* GaAl₃As₃Sb [#156]: TPSS orientationally averaged effective hole mass (harmonic average) 0.236 m_0
* SrHSBr [#186], (112̄0)-oriented surface, 7.0 Å thin film: r²SCAN specific surface energy 0.37 J/m2
* RbKZn₂P₂ [#164], (112̄0)-oriented surface, 6.1 Å thin film: r²SCAN specific surface energy 0.56 J/m2
* L12 MnNi₃, Ge_Ni, 1/24 substitution: r²SCAN density of states within about 0.4 eV of the Fermi energy 0.601 states/eV per atom, degree of spin polarisation around E_F -27.73 %, maximum site-projected spin moment 3.642 Bohr magnetons
* Sn₂TiO₄ [#135], Hf_Sn, 1/8 substitution: r²SCAN (remark: doubtful) ΔE_sub -2.09 eV
* Nb₃Se₄ [#176], Rh_Nb, 16.7% Rh substitution: r2SCAN+rVV10 density of states within about 0.4 eV of the Fermi energy 0.455 states/eV per atom
* Zr₂Al₃ [#83], (110)-oriented surface, 14.0 Å thin film: r²SCAN specific surface energy 2.20 J/m2
* W₃MoGe₄Si₄ [#99], neutral V_Ge (next to 1 Ge, 4 Si and 5 W), simulation box of 48 atoms: r²SCAN mean outward relaxation of the nearest neighbours around the defect -0.050 Å, maximum host-atom displacement 0.220 Å
* YGeS [#129]: DFT-LDA (remark: doubtful: it includes the strain energy of another functional's geometry) formation energy -1.52 eV per atom
* Ti₅Si₄ [#92]: r2SCAN+D3(BJ)-ATM+SOC (remark: doubtful: it includes the strain energy of another functional's geometry) formation energy -0.86 eV per atom; vs expt.: formation enthalpy = -0.814 eV/atom (direct reaction calorimetry)
* RuCoGa₂ [#225], (110)-oriented surface, 6.2 Å thin film: r²SCAN density of states within about 0.2 eV of the Fermi energy 0.530 states/eV per atom, degree of spin polarisation around E_F -6.06 %, maximum site-projected spin moment 1.622 Bohr magnetons
* MgCdSTe [R3m], (11-20) surface, 8.6 Å film: HISS+SOC theoretical electronic band gap 2.71 eV